DFT results

Within r2SCAN+rVV10, AgMg2InTe4 (001) [I-42m] (outermost layer half a plane of Mg, subsurface 2 Te, from the bulk band edges) is found to have a CBM depth below vacuum of 4.76 eV.

Within DFT-r2SCAN, aluminum antimonate (110) [I41md] (outermost layer 2 O, subsurface AlSb, from the bulk band edges) is found to have a CBM depth below vacuum of 6.06 eV.

Within DFT-HSE06, C8H8NO9Pr (1-10) [P-1] (outermost layer half a plane of H, subsurface C, H, HO, 2 H, CO, C and CHO3, from the bulk band edges) (remark: 4f levels left out) is found to have a CBM depth below vacuum of 2.45 eV.

Within DFT-r2SCAN, the (010) surface of CdBeS2 [Pmc21] (ending in S over Be, from the bulk band edges) is found to have a CBM depth below vacuum of 3.86 eV.

Ge4SeS3 (001) [Pm] (outermost layer S, subsurface Ge, Ge and Se, from the bulk band edges) was studied in r2SCAN+rVV10, where its CBM depth below vacuum equals 4.36 eV.

potassium ozonide (211) [I4/mcm] (outermost layer O, subsurface 2 K, from the bulk band edges) was studied in DFT-HSE06, where its CBM depth below vacuum equals 3.12 eV.

Ba2RuO2Se2 (001) [C2/m] (outermost layer BaSe, subsurface O, from the bulk band edges) was studied in DFT-r2SCAN, where its CBM depth below vacuum equals 2.41 eV.

Ba3Zn6Si4TeO20 (010) [C2/m] (outermost layer half a plane of O, subsurface Si2O4, from the bulk band edges) was studied in DFT-HSE06, where its CBM depth below vacuum equals 3.20 eV.

Within DFT-HSE06, Mg3Nb6O11 (0001) [P-3m1] (outermost layer Mg, subsurface Mg and 3 O, from the bulk band edges) is found to have a CBM depth below vacuum of 2.72 eV.

Within r2SCAN+rVV10, tin monosulfide (100) [P212121] (outermost layer Sn, subsurface Sn and S, from the bulk band edges) is found to have a CBM depth below vacuum of 3.77 eV. In the lab, SnS (orthorhombic (GeS-type, Pnma)) shows an electron affinity of 3.78 eV ((100) face, photoemission plus optical absorption).

Within DFT-r2SCAN, antipolar orthorhombic hafnium oxide (001) (outermost layer O, subsurface O and Hf, from the bulk band edges) is found to have a CBM depth below vacuum of 3.53 eV. Experiment gives HfO2 (phase not stated) an electron affinity of 2.5 eV.

MgGa4O7 (31-1) [C2/c] (outermost layer 2 O, subsurface Ga2O, from the bulk band edges) was studied in DFT-HSE06, where its CBM depth below vacuum equals 4.12 eV.

SrIn2Se4 (001) [Fddd] (outermost layer half a plane of Se, subsurface 2 Sr, 2 Se, In, In, 4 Se, In, In, 2 Se, 2 Sr, 2 Se and In, from the bulk band edges) was studied in DFT-HSE06, where its CBM depth below vacuum equals 3.14 eV.

Within r2SCAN+rVV10, Pd2CrO6 (01-1) [P-1] (outermost layer 3 O, subsurface Pd2Cr, from the bulk band edges) is found to have a CBM depth below vacuum of 7.58 eV.

wurtz-stannite AgCd2GaSe4 (110) (outermost layer Ag, subsurface Se, from the bulk band edges) was studied in r2SCAN+rVV10, where its CBM depth below vacuum equals 4.80 eV.

Within DFT-HSE06, MgH2Se2O8 (001) [P21/c] (outermost layer O, subsurface H, O (out of SeO), Se (out of SeO), O and O, from the bulk band edges) is found to have a CBM depth below vacuum of 3.80 eV.

Within DFT-HSE06, Ag2Nb4O11 (10-14) [R-3c] (outermost layer O, subsurface Ag, from the bulk band edges) is found to have a CBM depth below vacuum of 3.82 eV.

vanadium tetraphosphide (110) [C2/c] (outermost layer half a plane of P, subsurface P, from the bulk band edges) was studied in DFT-r2SCAN, where its CBM depth below vacuum equals 4.83 eV.

Within DFT-r2SCAN, Sn7GeO16 (010) [Immm] (outermost layer 4 O, subsurface Sn7GeO8, from the bulk band edges) is found to have a CBM depth below vacuum of 6.28 eV.

Ti3Pt4Bi2Sb2 (001) [I-42m] (outermost layer half a plane of Pt, subsurface Sb, from the bulk band edges) was studied in DFT-r2SCAN, where its CBM depth below vacuum equals 3.76 eV.

Within DFT-HSE06, the (0001) surface of InSiO3 [P-31m] (ending in In over 3 O, from the bulk band edges) is found to have a CBM depth below vacuum of 2.05 eV.

Rb2Pb4O7 (01-1) [P-1] (outermost layer 2 Rb, subsurface O, from the bulk band edges) was studied in DFT-r2SCAN, where its CBM depth below vacuum equals 2.45 eV.

Within DFT-HSE06, KBaAsO4 (210) [Pnma] (outermost layer O, subsurface O, from the bulk band edges) is found to have a CBM depth below vacuum of 1.36 eV.

Within DFT-r2SCAN, Sr3Pt2O6 (111) [C2/c] (outermost layer Sr, subsurface Sr and 2 O, from the bulk band edges) is found to have a CBM depth below vacuum of 0.65 eV.